First-principles data

Q: What does derived from AMSET without the carriers' screening of phonons (r²SCAN's bands fitted to HSE06's, with spin-orbit coupling), and from the phonons' Boltzmann equation (r²SCAN+rVV10) give for Cu2CdSiTe2S2 (Fmm2)?
A: The n-type zT_max at 600 K with κ_lat extrapolated from 300 K is 0.406.

Q: What does HSE06 hybrid DFT give for orthorhombic perovskite CaZrO3?
A: The κ_L along the highest-κ_L direction (BTE, HSE06, 300 K) is 4.60 W m-1 K-1.

Q: What does r²SCAN+rVV10 give for Mg4ZnIn3 (P4/mmm)?
A: The plasma energy along the a direction is 9.09 eV, the plasma frequency for light polarized along b is 9.09 eV, the plasma energy along the c direction is 8.19 eV and the max. eigenvalue of the ω_p tensor is 9.09 eV.

Task: estimate the r2SCAN meta-GGA result for MgNi2Sn2 (Pmmn).
Answer: compression modulus 102 GPa

Q: What does r2SCAN meta-GGA give for Hf2Mn3Ni (R-3m)?
A: The modulus of rigidity (G) is 92 GPa and the elastic modulus is 218 GPa.

Task: estimate the r²SCAN+rVV10 result for Pr2OS2 (P21/c).
Answer: crystallographic density D_x 5.49 g/cc and ΔE vs. competing phases 4 meV atom⁻¹

Q: What does Boltzmann equation in r²SCAN, with Na's mass set to 6.9 give for NaBa3Ti5Ta3O21 (Cmc21) (temperature: 300, mass of: Na, mass: 6.9)?
A: The r²SCAN BTE mode-averaged phonon linewidth normalized by frequency at 300 K with mass substitution on one element is 6.82 %, the coherence fraction κ_C/(κ_P + κ_C) at 300 K from r2SCAN BTE calculations with one element's mass modified is 67.85 %, the r2SCAN BTE 4ph share of heat-carrying phonon scattering at T = 300 K with mass substitution on one element is 16.3 % and the phonon MFP at 50% κ_L accumulation at 300 K from the r2SCAN BTE with the atomic mass of one element modified is 14.3 nm.

Task: estimate the Boltzmann equation in r²SCAN result for orthorhombic LaGaO3 (Pnma).
Answer: proportion of κ_L due to wave-like phonon tunnelling at 300 K (Boltzmann equation, r2SCAN) 12.66 %, anisotropy factor κ_lat(max)/κ_lat(min) at T = 300 K from the BTE with the r2SCAN meta-GGA 1.35, lattice thermal conductivity along the least conductive direction at 300 K (BTE, r2SCAN) 3.91 W m-1 K-1, mean fractional phonon linewidth at T = 300 K from r²SCAN Boltzmann transport calculations 3.02 % and r2SCAN direction-averaged lattice thermal conductivity κ_L at 300 K 4.72 W m-1 K-1

Q: What does HSE06 hybrid DFT give for Mg3Ti2O7 (Cmc21)?
A: The formation energy is -3.0 eV atom⁻¹.

Task: estimate the r²SCAN, quasi-harmonic to first order result for Ca3YZn4 (P4/mmm).
Answer: mean linear thermal expansion coefficient at 300 K from r2SCAN 17.7 ×10⁻⁶ K⁻¹, r2SCAN average linear TEC in the range 300–1000 K 18.3 ×10⁻⁶ K⁻¹, Grüneisen γ (300 K, r²SCAN) 1.28 and (∂P/∂T)_V at 300 K (r2SCAN) 2.18 MPa/K

Task: estimate the perturbation theory (r²SCAN) result for BaPb3Te4 (R-3m) (temperature: 600, bands: hse06, carriers: holes, doping: 19).
Answer: high-frequency dielectric constant ε_∞ used in the AMSET calculation 13.6

Q: What does linear response in r²SCAN give for Sc4ZrN5 (I4/m) (spin-orbit: if heavy)?
A: The total EPC strength is 0.26.

Task: estimate the r2SCAN meta-GGA result for the (001) Hf2Ag surface (I4/mmm).
Answer: E_surf 1.5 J m⁻²

When TiOBr (Pmmn) is measured, the optical gap is 2.0 eV (roughly, between 4 and 300 K, by optical transmittance, on a single crystal).
Task: estimate the rev-vdW-DF2 result for TiOBr (Pmmn).
Answer: calculated VBM–CBM gap 0.0 eV

Task: estimate the strained cells' stresses (r²SCAN) result for Ag2AlBSe4 (I-4).
Answer: longitudinal modulus C_L as entered in AMSET 92 GPa

Q: What does r2SCAN meta-GGA give for CsTe2O6 (R-3m)?
A: The crystallographic density D_x is 5.69 g/cc, the ΔE vs. competing phases is -99 meV atom⁻¹ and the cohesive energy per atom is 3.77 eV atom⁻¹.

Task: estimate the Boltzmann equation in r²SCAN result for NbSiO4 (I41/amd) (remark: without scattering by spins).
Answer: anisotropy factor κ_lat(max)/κ_lat(min) at T = 300 K from the BTE with the r2SCAN meta-GGA 1.56, lattice thermal conductivity along the least conductive direction at 300 K (BTE, r2SCAN) 17.94 W m-1 K-1 and r2SCAN direction-averaged lattice thermal conductivity κ_L at 300 K 21.27 W m-1 K-1

Task: estimate the Boltzmann equation in the hybrid HSE06 result for Cd3ZnSe4 (I-42m) (temperature: 300).
Answer: average lattice thermal conductivity at 300 K (HSE06) 6.46 W m-1 K-1, lattice thermal conductivity along the least conductive direction at 300 K (BTE, HSE06) 6.27 W m-1 K-1, ratio of largest to smallest principal lattice thermal conductivity at 300 K from the phonon Boltzmann equation at the HSE06 level 1.05, avg. phonon linewidth/frequency (300 K, BTE, HSE06) 2.09 % and wave-like tunneling fraction of κ_L at 300 K from the Boltzmann transport equation with HSE06 1.67 %

Q: What does r2SCAN meta-GGA give for Er5Ge3C (P63/mcm)?
A: The crystallographic density D_x is 9.13 g/cc, the ΔE vs. competing phases is 15 meV atom⁻¹ and the DOS at the Fermi level is 0.68 per eV per atom.

Task: estimate the r2SCAN meta-GGA result for ZrTa2B4 (Immm).
Answer: modulus of rigidity (G) 230 GPa and elastic modulus 540 GPa

Task: estimate the anisotropic Eliashberg theory in r²SCAN result for ScZrRu2 (Fm-3m).
Answer: superconducting transition temperature from anisotropic Eliashberg theory in r2SCAN, including any correction for spin-orbit coupling 0.0 K

Task: estimate the r2SCAN meta-GGA result for YCoBC (P4/nmm).
Answer: magnetic moment 0.0 μB/atom

Task: estimate the r2SCAN meta-GGA result for Sr3In (P63/m).
Answer: V/N 43 Å^3/atom

Q: What does r2SCAN meta-GGA give for GdZnSi (P-6m2) (remark: the magnetic order is undecided)?
A: The magnetic moment is 2.5 μB/atom.

Q: What does r2SCAN meta-GGA give for Nd2RhAg (P21/m)?
A: The ratio of the second-largest to the largest principal plasma energy is 0.91, the α_sol (flat surface) is 43 %, the T_vis (daylight, 10 nm thick film) is 24 %, the LSPR quality factor −ε′/ε″ (λ = 350 nm) is 0.402, the reflectance at 350 nm is 53 % and the difference in reflectivity between polarization directions at a wavelength of 350 nm is 7 points.

Task: estimate the Boltzmann equation in r²SCAN, with P's mass set to 74.9 result for Mg2SnSiP4 (I-4) (temperature: 300, mass of: P, mass: 74.9).
Answer: coherence fraction κ_C/(κ_P + κ_C) at 300 K from r2SCAN BTE calculations with one element's mass modified 0.00 %, r2SCAN BTE 4ph share of heat-carrying phonon scattering at T = 300 K with mass substitution on one element 7.0 %, phonon MFP at 50% κ_L accumulation at 300 K from the r2SCAN BTE with the atomic mass of one element modified 222.8 nm, r2SCAN phonon thermal conductivity in the a direction at 300 K from Boltzmann transport theory with one element's mass artificially altered 17.33 W m-1 K-1, κ_l,b (300 K, BTE, r2SCAN, mass substitution on one element) 17.33 W m-1 K-1 and κ_ph ∥ c (300 K, phonon BTE, DFT-r2SCAN, modified mass for one element) 17.81 W m-1 K-1

Task: estimate the r²SCAN+U result for Ca4MnTiO8 (P-1).
Answer: modulus of rigidity (G) 67 GPa and elastic modulus 176 GPa

Q: What does r²SCAN with spin-orbit coupling give for defect chalcopyrite ZnGa2Te4 (I-4)?
A: The CBM k-linear spin-splitting strength (r2SCAN+SOC) is 0.66 eV Å, the r2SCAN Rashba fraction of the CBM spin texture is 73 %, the single-axis share of the spin texture at the conduction band minimum in r²SCAN is 78 %, the overall uniaxial spin fraction at the conduction band minimum in r²SCAN is 44 % and the valley splitting energy at the top of the valence band with the r2SCAN meta-GGA is 0.000 meV.

Task: estimate the r2SCAN meta-GGA result for ScMg2Zn (I4/mmm).
Answer: magnetic moment 0.0 μB/atom

Q: What does HSE06, with r²SCAN's spin-orbit correction give for BaTeS3 (Pnma)?
A: The calculated band gap energy E_g of the photodiode material is 2.64 eV.

Q: What does r²SCAN+U give for CaFeF5 (P21/c)?
A: The minimum zone-centre optical phonon frequency over the two magnetic orderings is 53 cm-1 and the zone-center phonon frequency shift due to spin-phonon coupling is 6 cm-1.

In experiments on Sr2Ta2O7 (Cmc21), the volume is 13.84 Å³/atom (diffraction).
Q: What does r2SCAN meta-GGA give for Sr2Ta2O7 (Cmcm)?
A: The V/N is 14 Å^3/atom.